Computed values

rock-salt NaI was studied in PET-OMAD-S+D3(BJ) (machine-learned potential), where its cell volume per atom equals 30.5 Å³ per atom. As measured, it has a volume of 33.90 Å³/atom (diffraction).